Simulation summary

Co2Cu5Al (R-3m), -1.5% uniaxial strain along [0001] / DFT-PBEsol / volume: 11.4 Å³ per atom
rutile tin dioxide (P4₂/mnm), under biaxial strain of -3% in the (100) plane / r2SCAN+rVV10 / volume: 11.7 Å³ per atom [experimental value: unstrained SnO2 (P42/mnm): volume = 11.97 Å³/atom (diffraction)]
Ti2Co (I4/mmm), +1.2% uniaxial strain along [110] / DFT-r2SCAN / volume: 14.5 Å³ per atom [experimental value: unstrained Ti2Co (Fd-3m): volume = 12.70 Å³/atom (diffraction)]
intermetallic Sc₂PtCu₂ (I4/mmm), -1.6% [110] uniaxial strain / PET-OMat-S (machine-learned potential) / volume: 16.2 Å³ per atom